1. CaRhSiN (P4/nmm), (100) surface, 7.7 Å film: r2SCAN+D3(BJ) surface energy 1.7 J/m2
2. Sb6S4Te5 (C2/m), sheet, 1 layer: HSE06+D3 cleavage energy 0.2 J/m2
3. LaNi2Ga (R-3m), Co substituting for Ni, 1 in 16: LDA density of states within about 0.4 eV of the Fermi level 0.745 states/eV per atom
4. Y2Si3 (C2/m): PET-OMAD-S (machine-learned potential) volume 19 Å³/atom
5. Zr4Ni4LiAg (P4/m): HSE03 (remark: doubtful: it includes the strain energy of another functional's geometry) energy of mixing from Zr2Ni2Ag and Zr2Ni2Li in the P4/mbm structure -4.922 meV/atom
6. orthorhombic NiSi(010) surface (No. 59), 9.8 Å thin film: r2SCAN work function 5.0 eV; vs measured: NiSi (Pnma): work function 4.84 eV (approximate value)
7. tetragonal Sc2RuSn(110) surface (No. 123), 9.1 Å thin film: vdW-DF-cx (remark: doubtful) density of states within about 0.2 eV of the Fermi level 0.859 states/eV per atom
8. CsCl-type PdAl, Au(Pd), substituted fraction x = 1/16: optB86b-vdW (remark: doubtful: it includes the strain energy of another functional's geometry) substitution energy 1.0 eV
9. CuCoS2, slab cut parallel to the (11-20) plane, ≈12-Å-thick layer with the outermost Co substituted by Ni, indices in the ordered crystal's lattice basis: LDA density of states within about 0.2 eV of the Fermi level 0.279 states/eV per atom
10. tetragonal CaPt2Ga2(100) surface (No. 139), 8.2 Å thin film: PBEsol density of states within about 0.2 eV of the Fermi level 0.443 states/eV per atom
11. InGaAl4Sb6 (P1), Si substituting for Al (site 3 of 4), 1 in 8: rev-vdW-DF2 calculated gap between filled and empty levels 0.000 eV
12. SiC (Amm2): r2SCAN volume 11 Å³/atom; vs measured: SiC (R3m): volume 10.33 Å³/atom (diffraction)
13. tetragonal NbW2Mo5 (No. 139), Mo(W)^×, 32 atoms per supercell, pure elements as reference: r2SCAN+SOC (remark: doubtful: it includes the strain energy of another functional's geometry) formation energy 0.0 eV
14. monoclinic Ba4Au2AsP (No. 10), Cd(Au) (site 1 of 2), substituted fraction x = 1/8: PBEsol calculated widest gap near the Fermi level 0.438 eV, calculated gap between filled and empty levels 0.000 eV
15. rhombohedral Ga3AlN4(11-20) surface (No. 160), 4.7 Å thin film: HSE06 calculated smallest direct gap 2.479 eV; vs measured: Ga3AlN4 (alloy, P63mc): band gap 3.95 eV (film, 106 nm, 300 K, spectroscopic ellipsometry)
16. V4Pt (R-3m): r2SCAN formation energy -0.3 eV/atom